Si2CGe (space group Pmn21), (100) facet, film thickness 10.1 Å by DFT-LDA => ionization potential 5.06 eV
PbSnSSe (space group R3m), (11-20) facet, film thickness 6.4 Å by hybrid DFT (HSE06) => ionization potential 4.65 eV
CdAs (space group Pbca), (010) facet, film thickness 11.7 Å by PBE+D3 => ionization potential 4.50 eV
Sb4SSeTe4 (space group Cm), isolated sheet, 2-layer by PBE+D3(BJ) (remark: doubtful) => ionization potential 5.44 eV
wurtzite InN (space group P63mc), (11-20) facet, film thickness 7.1 Å by r2SCAN+D3(BJ) => ionization potential 5.46 eV
Mo2Se3Te (space group Cm), isolated sheet, thickness 1 layer by PBE+D3(BJ) (remark: doubtful) => ionization potential 4.92 eV
Mg2SnSiN4 (space group I-4), (100) surface, 4.7 Å film by PBE+D3 => ionization potential 4.28 eV
InAl2N3 (space group P3m1), (11-20) facet, film thickness 9.8 Å by DFT-LDA => ionization potential 5.45 eV
rutile TiO2, (001) facet, film thickness 5.9 Å by PBE+U => ionization potential 6.78 eV [experiment: ionisation energy = 7.36 eV (single crystal, (001) face, photoelectron spectroscopy)]
monoclinic NaOH (space group P21/m), (010) surface, 8.4 Å film by HSE06@PBE => ionization potential 5.66 eV
BaTe3 (space group P-421m), (100) facet, film thickness 11.9 Å by hybrid DFT (HSE06) => ionization potential 5.41 eV
Cd2STe (space group R3m), (11-20) facet, film thickness 6.7 Å by DFT (PBE) => ionization potential 5.54 eV
CdHgSSe (space group P3m1), (11-20) surface, 4.3 Å film by DFT (PBEsol) => ionization potential 5.83 eV
Mg4PBr5 (space group P-62m), (10-10) facet, film thickness 13.6 Å by revPBE+D3(BJ) => ionization potential 5.85 eV
cristobalite-like BAsO4, (100) facet, film thickness 4.6 Å by PBE0@PBE => ionization potential 8.08 eV
AgInS2 (space group P3m1), (11-20) facet, film thickness 4.1 Å by DFT-LDA => ionization potential 6.02 eV
wurtzite ZnTe (space group P63mc), (11-20) surface, 10.7 Å film by HSE06@PBE => ionization potential 5.75 eV [experiment: ZnTe (phase not stated): ionisation energy = 5.76 eV (photothreshold)]
InGaS3 (space group R32), (10-10) facet, film thickness 5.5 Å by DFT (PBE) => ionization potential 6.39 eV
ZrSiO4 (space group F-43m), (110) facet, film thickness 11.7 Å by PW91 => ionization potential 5.41 eV
chalcopyrite BeSiAs2 (space group I-42d), (110) facet, film thickness 3.8 Å by HSE06@PBE => ionization potential 6.00 eV
Hf2ZrTiS8 (space group P2/m), sheet, 1 layer by PBE+D3(BJ) => ionization potential 6.19 eV
Al2AsSb (space group R3m), (11-20) facet, film thickness 6.3 Å by PBE0@PBE => ionization potential 5.74 eV
WAsBr, phosphorus-for-arsenic substitution (P_As) in a sheet, +2% in-plane biaxial strain, 1 in 12 substituted by vdW-DF-cx (remark: doubtful) => ionization potential 6.05 eV
HfZrO4 (space group Pc), (010) surface, 10.5 Å film by DFT (PBEsol) => ionization potential 7.24 eV